Computed values

* Sc2BiO (P4/nmm): DFT (r2SCAN) ratio of the second-greatest to the greatest of the three principal plasma energies 1, share of sunlight that a flat surface absorbs 56 %, transmittance of daylight through a film 10 nm thick 38 %, plasmonic quality −ε1/ε2 at 633 nm 0.00, reflectance at 633 nm 36 %, contrast of the reflectance between polarisations at 633 nm 2 points
* P2S3 (P2_1/c), temperature: 300, mass of: P, mass: 74.9: Boltzmann equation in r2SCAN+rVV10, with P's mass set to 74.9 mean lattice thermal conductivity at 300 K by the Boltzmann equation in r2SCAN, with one element's mass changed 4.17 W/(m K), lattice thermal conductivity in its best direction at 300 K by the Boltzmann equation in r2SCAN, with one element's mass changed 8.23 W/(m K), lattice thermal conductivity in its worst direction at 300 K by the Boltzmann equation in r2SCAN, with one element's mass changed 0.86 W/(m K), ratio of the best direction's lattice thermal conductivity to the worst's at 300 K by the Boltzmann equation in r2SCAN, with one element's mass changed 9.57, mean lattice thermal conductivity with one isotope of each element at 300 K by the Boltzmann equation in r2SCAN, with one element's mass changed 4.19 W/(m K), mean width of the phonons, as a share of their frequency, at 300 K by the Boltzmann equation in r2SCAN, with one element's mass changed 1.08 %
* Zn2InGaO5 (P6_3/mmc): hybrid DFT (HSE06) net magnetic moment 0.00 μB per atom
* NiSi3P4 (I-42m): time-dependent r2SCAN main peak of electron energy loss by TDDFT 19.3 eV
* Y5Ga3 (P6_3/mcm): DFT (r2SCAN) volume 26.5 Å³ per atom [observed: Y5Ga3 (P4/ncc): volume = 25.85 Å³/atom (diffraction)]
* Tl3AgTe2 (P21/c): r2SCAN+rVV10 density 8.84 g/cm³, energy above competing phases -1 meV/atom, cohesive energy 2.83 eV/atom
* CsAuCl4 (C2/c): hybrid DFT (HSE06) computed least direct gap 3.06 eV
* Sc6CP2 (P2_1/c): DFT (PBEsol) formation energy -0.94 eV per atom
* Ni: DFT (r2SCAN) net magnetic moment 0.75 μB per atom [observed: saturation moment per atom = 0.606 μB (extrapolated to 0 K)]
* Sc3GaO6 (R-3): hybrid DFT (HSE06) computed least direct gap 6.38 eV, computed band gap with spin-orbit coupling 6.27 eV, density 4.40 g/cm³, energy above competing phases 13 meV/atom
* Sr3VO6 (Cmc2_1): DFT (r2SCAN) density 4.08 g/cm³, energy above competing phases 79 meV/atom, cohesive energy 5.58 eV/atom
* Zr8Sn (I4/mmm): DFT (r2SCAN) bulk modulus 98 GPa
* CrTiSbO6 (P4_2nm), temperature: 300, mass of: Sb, mass: 50.0: Boltzmann equation in r2SCAN+U, with Sb's mass set to 50 mean width of the phonons, as a share of their frequency, at 300 K by the Boltzmann equation in r2SCAN+U, with one element's mass changed 0.95 %, share of the lattice thermal conductivity that is tunnelling between modes at 300 K by the Boltzmann equation in r2SCAN+U, with one element's mass changed 2.33 %, share of the heat-carrying phonons' scattering that is by four-phonon collisions at 300 K by the Boltzmann equation in r2SCAN+U, with one element's mass changed 3.4 %, free path beyond which half of the heat is carried at 300 K by the Boltzmann equation in r2SCAN+U, with one element's mass changed 62.0 nm
* Cr4ZnGaC2 (P-6m2), double counting: fixed, kelvin: 600: r2SCAN+DMFT at 600 K with a fixed double counting magnetic ions' share of the states at the poorer edge of the gap by DMFT, taken as 0 if there is no gap or a wide band sets it 0.00 %
* BaCo2Ge2 (I4/mmm): DFT (PBEsol) volume 18.8 Å³ per atom
* Zr6CN2 (P-31m), (0001) surface: DFT (r2SCAN) work function 4.02 eV
* CuGaSeS (I2_12_12_1): strained cells' levels (r2SCAN, without spin-orbit coupling) electrons' deformation potential 6.9 eV
* CaPb6Sn2 (Immm): DFT (r2SCAN) formation energy -0.07 eV per atom
* SnS2 (Fd-3m): DFT (r2SCAN) lattice thermal conductivity along a at 300 K by the Boltzmann equation in r2SCAN 6.50 W/(m K), lattice thermal conductivity along b at 300 K by the Boltzmann equation in r2SCAN 6.50 W/(m K), lattice thermal conductivity along c at 300 K by the Boltzmann equation in r2SCAN 6.50 W/(m K), free path beyond which half of the heat is carried at 300 K by the Boltzmann equation in r2SCAN 107.3 nm, mean lattice thermal conductivity with one isotope of each element at 300 K by the Boltzmann equation in r2SCAN 6.64 W/(m K), share of the heat-carrying phonons' scattering that is by four-phonon collisions at 300 K by the Boltzmann equation in r2SCAN 3.7 % [observed: SnS2 (P-3m1): thermal conductivity = 3.45 W/(m K) (nanostructure, 16 nm, in the basal plane, 295 K, microfabricated thermoelectric measurement platform)]
* W18O49 (P2/m): r2SCAN+U net magnetic moment 0.00 μB per atom
* CaLa2In3 (P-3m1): r2SCAN with the coupling to phonons Sommerfeld coefficient γ in r2SCAN, with any correction for spin-orbit coupling 14.18 mJ/(mol K²)
* V3PN (Cmcm): DFT (r2SCAN) shear modulus 120 GPa, Young's modulus 311 GPa
* AlSb (F-43m), temperature: 300: hybrid DFT (HSE06) lattice thermal conductivity in its best direction at 300 K by the Boltzmann equation in HSE06 60.57 W/(m K), mean lattice thermal conductivity with one isotope of each element at 300 K by the Boltzmann equation in HSE06 63.84 W/(m K), share of the heat-carrying phonons' scattering that is by four-phonon collisions at 300 K by the Boltzmann equation in HSE06 22.9 %, free path beyond which half of the heat is carried at 300 K by the Boltzmann equation in HSE06 339.4 nm, lattice thermal conductivity along a at 300 K by the Boltzmann equation in HSE06 60.57 W/(m K), lattice thermal conductivity along b at 300 K by the Boltzmann equation in HSE06 60.57 W/(m K) [observed: thermal conductivity = 0.57 W/(cm K) (300 K, lattice part)]
* orthorhombic Ag2SO4 (Fddd): an optimally tuned hybrid with spin-orbit coupling computed band gap 4.97 eV [observed: optical gap = 3.86 eV (at room temperature, by diffuse reflectance, on a polycrystalline sample)]
* Ti3SiN2 (P6_3/mmc): DFT (r2SCAN) density 4.89 g/cm³, energy above competing phases 42 meV/atom, cohesive energy 6.23 eV/atom, states at Fermi level 0.39 per eV per atom
* SrLa2WO7 (P2_1/c): DFT (r2SCAN) lattice thermal conductivity in its best direction at 300 K by the Boltzmann equation in r2SCAN 2.60 W/(m K)
* Ga3Ge (Fm-3m): G0W0 from r2SCAN lifetime of electrons at 2 eV by G0W0 11.4 fs, inelastic mean free path of electrons at 2 eV by G0W0 19.1 nm, inelastic mean free path of electrons at 5 eV by G0W0 3.25 nm, lifetime of holes at 2 eV by G0W0 10.5 fs, inelastic mean free path of holes at 2 eV by G0W0 14.3 nm
* VFe6Ge (R-3m): DFT (r2SCAN) largest atomic moment 2.71 μB, magnetisation 1.61 T, size of the spin polarisation at Fermi level 49 %
* K2Cu3US5 (Cmcm): r2SCAN+rVV10 width of the clear window above the lowest plasmon 0.57 eV, width of the hyperbolic range of photon energy 0.37 eV, chroma C* 6, lightness L* 55, redness a* 0.00, yellowness b* 6
* Na5Fe3Sb2O10 (P1): r2SCAN+U lowest optical vibration at Γ 88 cm⁻¹
* MgZn4Te5 (I-4), temperature: 300: Boltzmann equation in the hybrid HSE06 mean lattice thermal conductivity at 300 K by the Boltzmann equation in HSE06 14.10 W/(m K), lattice thermal conductivity in HSE06 at 300 K in the worst direction 14.0 W/(m K), ratio of the best direction's lattice thermal conductivity to the worst's at 300 K by the Boltzmann equation in HSE06 1.02, mean width of the phonons, as a share of their frequency, at 300 K by the Boltzmann equation in HSE06 1.01 %, share of the lattice thermal conductivity that is tunnelling between modes at 300 K by the Boltzmann equation in HSE06 0.87 %
* YRh3C (Pm-3m), (111) facet: DFT (r2SCAN) surface energy 1.86 J/m²